First-principles data

* ordered PbTe₀.₈₇₅Se₀.₁₂₅ in Fmm2, #42: PBEsol formation energy -0.35 eV/atom
* eta-AuSn₄ in Ccce, #68: r²SCAN formation energy 0.03 eV/atom; vs experiment: AuSn4 (Aea2): formation enthalpy -39.5 kJ/mol (solution calorimetry)
* Hf₄Zr₈AgAu₃ in I4/mmm, #139: SCAN+rVV10 (remark: doubtful: it includes the strain energy of another functional's geometry) formation energy -0.35 eV/atom
* HfZrTiTe6 in Cm: SevenNet-0 (machine-learned potential) (remark: doubtful: it includes the strain energy of another functional's geometry) formation energy -0.82 eV/atom
* ordered Al₀.₇₅Ga₀.₂₅Te₀.₂₅Se₀.₂₅S₀.₅ in Pm, #6: AM05 formation energy -0.54 eV/atom
* Co₃Si₂Ge in P3̄m1, #164: r²SCAN formation energy -0.18 eV/atom
* Co2Pt3Cu7 in Cmmm: HSE06 (remark: doubtful: it includes the strain energy of another functional's geometry) formation energy -0.19 eV/atom
* ZrSn₃Se₈ in P2/m, #10, two-dimensional (2D) nanosheet, layer number N = 1: MACE-MPA-0 (machine-learned potential) (remark: doubtful: it includes the strain energy of another functional's geometry) formation energy -0.56 eV/atom
* ordered NbSe₀.₂₅S₂.₇₅ in Pm, #6: vdW-DF-C09 (remark: doubtful: it includes the strain energy of another functional's geometry) formation energy -1.21 eV/atom
* Ag₄TaVP₂O₁₂ in Cm, #8: r²SCAN (remark: doubtful: it includes the strain energy of another functional's geometry) formation energy -1.93 eV/atom
* RuCu in P-6m2: SOGGA (remark: doubtful: it includes the strain energy of another functional's geometry) formation energy 0.36 eV/atom
* CsCuZnSe2 in Cmme: SCAN+rVV10 formation energy -0.81 eV/atom
* tistarite (titanium(III) oxide): HSE06 (remark: doubtful: it includes the strain energy of another functional's geometry) formation energy -3.05 eV/atom; vs experiment: formation enthalpy -1518 kJ/mol (298 K)
* Ba₄Sr₂N₃H₃ in C2/m, #12: PET-OMAD-S (machine-learned potential) formation energy -0.60 eV/atom
* ordered Sn₀.₅Si₀.₅ in P2₁, #4: MACE-MPA-0 (machine-learned potential) formation energy 0.29 eV/atom
* RbLiZnO2 in C2/m: GAM (remark: doubtful: it includes the strain energy of another functional's geometry) formation energy -1.28 eV/atom
* ordered IrRhZnAl₀.₂₅In₀.₇₅ in P4̄3m, #215: HSE06 formation energy -0.53 eV/atom
* CaIrO₄ in C2/c, #15: MACE-MPA-0 (machine-learned potential) formation energy -1.60 eV/atom
* Ba₃SrN₂FBr in Pm, #6: HSE06 formation energy -1.58 eV/atom
* Ag2GeTe3 in Cmc21: r²SCAN formation energy -0.09 eV/atom
* Mg₆SeS₂Te₃ in P31m, #157: PET-MAD-S 1.6 (machine-learned potential) formation energy -1.30 eV/atom
* SrAuZn in Pnma: PET-OMat-S (machine-learned potential) formation energy -0.61 eV/atom
* InRhCu₁₀ in Cm, #8: PBEsol formation energy 0.01 eV/atom
* Mg2Cd4Se5Te in Cm: HSE06 formation energy -0.91 eV/atom
* SbAt3 in R-3: optB88-vdW formation energy -0.46 eV/atom
* MnCr₃Al₄B₄ in Cm, #8: HSE06 formation energy 0.03 eV/atom
* CdPbP₂ in I4̄2d, #122: PBEsol+D3 formation energy 0.07 eV/atom
* Hf₂Zr₃N₄ in P3̄m1, #164: PBEsol formation energy -1.71 eV/atom
* FeCoNi2 in P-3m1: optB88-vdW (remark: doubtful: it includes the strain energy of another functional's geometry) formation energy 0.01 eV/atom
* Sc6S2Se in C2/m: PBEsol formation energy -1.17 eV/atom
* As5P3 in P1: PET-OMat-S (machine-learned potential) (remark: doubtful: it includes the strain energy of another functional's geometry) formation energy 0.06 eV/atom
* ScHfZn₂ in Fm3̄m, #225: r²SCAN-L (remark: doubtful: it includes the strain energy of another functional's geometry) formation energy -0.26 eV/atom